| Crystal | Space group | System | Method | Remark | Result | experiment |
|---|---|---|---|---|---|---|
| monoclinic SrNb2O6 | C2/m, No. 12 | - | DFT-PBEsol | - | mean long-wavelength refractive index 2.043 | - |
| tetragonal CsRbCa2As2 | P4mm, No. 99 | - | DFT-PBEsol | - | mean long-wavelength refractive index 2.479 | - |
| tetragonal Cs2PbBr2At2 | I4/mmm, No. 139 | pressure: 1.5 GPa | DFT-PBEsol | doubtful: two programs disagree under PBEsol | mean long-wavelength refractive index 2.186 | - |
| tetragonal Mg4SSe2Te | P-4m2, No. 115 | - | DFT-PBEsol | - | mean long-wavelength refractive index 2.213; birefringence (ne − no) 0.002 | - |
| trigonal Sn2BO3Br | P321, No. 150 | - | DFT-PBEsol | - | mean long-wavelength refractive index 2.276 | - |
| tetragonal GeSiS4 | I-4, No. 82 | - | DFT-PBEsol | - | mean long-wavelength refractive index 2.430; birefringence (ne − no) 0.049 | - |
| rhombohedral Mg3CdSe4 | R-3m, No. 166 | - | DFT-r2SCAN | - | mean long-wavelength refractive index 2.555 | - |
| tetragonal InAl4N5 | I-4, No. 82 | - | DFT-PBEsol | - | mean long-wavelength refractive index 2.280; birefringence (ne − no) 0.004 | Al0.8In0.2N (alloy, P63mc): size of the birefringence 0.068 (film, at 413 nm, optically positive, spectroscopic ellipsometry) |
| rhombohedral K4SeTe | R-3m, No. 166 | - | DFT-PBEsol | - | mean long-wavelength refractive index 1.863 | - |
| hexagonal SrZnOTe | P6_3mc, No. 186 | - | DFT-PBEsol | - | mean long-wavelength refractive index 2.507 | - |
| LiAlS2 | P-3m1 | - | DFT-PBEsol | - | mean long-wavelength refractive index 2.448; birefringence (ne − no) -0.165 | - |
| tetragonal Cs2ZnO2 | I4/mmm, No. 139 | - | DFT-PBEsol | - | mean long-wavelength refractive index 1.793; birefringence (ne − no) 0.130 | - |